First-principles data

## Hg2GeSe4 [I-4]
HSE06 results
calculated band gap: 1.25 eV
experiment: band gap 1.17 eV (powder, UV-vis diffuse reflectance)

## NbICl [P-1]
r²SCAN+rVV10 results
volume: 29.5 Å³ per atom

## tetragonal MgBeSiO4 [I-4]
PBE results
net moment: 0.00 μB per atom

## orthorhombic lithium vanadium oxide (Li2VO3) [Fddd]
r²SCAN+U results
largest atomic moment: 0.78 μB
magnetisation: 0.00 T
lead of parallel spins over the best other order: -8 meV per magnetic atom

## hexagonal cesium platinide (Cs2Pt) [P63/mmc], no spin
r2SCAN results
density: 6.71 g/cm³
cohesive energy: 2.43 eV/atom

## cubic scandium gallium nitride (ScGa3N4) [Pm-3m], gap: HSE06, wavelength: 589, thickness: 500
r²SCAN with independent particles and HSE06's gap, at long wavelengths results
long-wave refractive index by independent particles: 2.71
long-wave birefringence by independent particles: 0.000

## tetragonal calcium thorium nitride (CaThN2) [I41/amd]
r²SCAN+rVV10 results
energy of formation: -1.70 eV per atom

## NiF3 [P321]
r²SCAN+U results
net moment: 0.25 μB per atom